How well do first-principles methods describe LaAg3(CN)6·3H2O (P63/mcm)?

Volume: expt.: 14.81 Å³/atom (213 K, diffraction) | calculated: r2SCAN+rVV10 13.73 Å³/atom